First-principles data

Within r²SCAN, Ag₃Mg₂La₃LiAs₆ (space group Cm, #8) is found to have a theoretical density of 5.85 g cm⁻³, an energy relative to competing phases of 41 meV/atom, a cohesion energy of 3.82 eV/atom and a density of states at the Fermi level of 0.37 per eV per atom.
Within optB86b-vdW, La₃O₄HSe (space group R3̄m, #166) is found to have a cell volume per atom of 17 Å3/atom.
ReAuN₂ (space group P6̄m2, #187) was studied in r²SCAN, where its theoretical density equals 14.54 g cm⁻³, its energy relative to competing phases equals 4 meV/atom, its cohesion energy equals 5.12 eV/atom and its density of states at the Fermi level equals 0.14 per eV per atom.
Within r2SCAN+rVV10, the (001) face of Ta₃Sr₂Cs₃O₁₀ (space group P2₁/m, #11) is found to have a γ_surf of 0.1 J/m².
Zn₃Ir₂Ni₈Sr₆NaSi₂ (space group P3̄m1, #164) was studied in r2SCAN+rVV10, where its theoretical density equals 5.73 g cm⁻³, its energy relative to competing phases equals 42 meV/atom, its cohesion energy equals 4.00 eV/atom and its density of states at the Fermi level equals 0.54 per eV per atom.
Within r²SCAN, NaHf₄B₆Bi₂ (space group P3̄m1, #164) is found to have an average surface energy of the equilibrium crystal shape of 0.35 J/m², a fractional area of the dominant set of symmetry-equivalent faces on the Wulff polyhedron of 84 %, a degree of flatness of the equilibrium particle shape of 9.59, an elongation of the equilibrium morphology of 1 and a sphericity (Wulff construction) of 0.45.
NbNi4Pb (space group P4/nmm) was studied in r²SCAN, where its ΔE_f equals -0.1 eV/atom.
Within r2SCAN+rVV10, SnWO4 (space group Pnna) is found to have a cell volume per atom of 14 Å3/atom. In experiments on SnWO4 (Pnna), the volume is 13.65 Å³/atom (diffraction).
The (110) face of InAc₃O (space group Pm3̄m, #221) was studied in RPBE, where its ΔE_N (RPBE) equals -2.15 eV.
The (010) face of sinhalite (AlMgBO₄) was studied in r2SCAN+rVV10, where its ionization potential (IP) equals 5.1 eV.
Within r²SCAN, AlPtMg₂ (space group P6₃/mmc, #194) is found to have a mean energy for a set of vacant lattice sites of 1.51 eV.
Within RPBE, the (111) face of HfSi (space group Cmcm, #63) (remark: on (111), nearest to Hf) is found to have a dissociative chemisorption energy of NH₃ with fragments on neighbouring sites at the RPBE level of -0.44 eV.
The (010) face of ordered Ge₀.₂₅Si₀.₇₅C (space group Pmn2₁, #31) (against: water) was studied in HSE06, as a correction to r2SCAN+rVV10, where its ionisation potential at the HSE06 level equals 5.95 eV and its HSE06 electron affinity equals 2.75 eV.
Within GGA-PBEsol, BiSn₂Co₃VTaTi (space group Cm, #8) is found to have a magnetic moment of 0.0 μB/atom.
TiZn₂₃Se₂₄ (space group P3m1, #156) was studied in r2SCAN+rVV10 (remark: the magnetic order is undecided), where its max. atomic moment equals 1.43 Bohr magnetons and its volume magnetization μ_0M equals 0.02 T.
Hf₂Pb₃O₁₀ (space group Pca2₁, #29) was studied in r²SCAN, where its cell volume per atom equals 13 Å3/atom.
The (112̄0) face of Ga₂La₆Ge (space group P6̄2m, #189) was studied in r²SCAN, where its γ_surf equals 0.8 J/m².
Within r²SCAN, Ni₄CoZr (space group F4̄3m, #216) is found to have a ΔE_f of -0.3 eV/atom.
Li2IrO3 (space group C2/c) was studied in HSE, where its calculated direct band gap equals 1.72 eV and its calculated E_g^SOC equals 1.55 eV. Measurements on Li2IrO3 (C2/m) find a band gap of 0.34 eV (optical conductivity onset).
Hf₃Sr₈Ge₅O₂₄ (space group I4/mmm, #139) was studied in r²SCAN, where its magnetic moment equals 0.0 μB/atom.
The (21-31) surface of ErMgAg (space group P-62m) was studied in r²SCAN, where its γ_surf equals 1.1 J/m².
Within evGW0 from r2SCAN, 2H-AuAlO2 (space group P63/mmc) is found to have a minimum direct band gap (evGW0) of 2.90 eV.
Within r2SCAN+rVV10, W₃SeS₅ (space group Cmc2₁, #36) is found to have a cell volume per atom of 19 Å3/atom.
Within r²SCAN, W₂Lu₅N₅ (space group I4/mmm, #139) is found to have a calculated bandgap of 0.0 eV.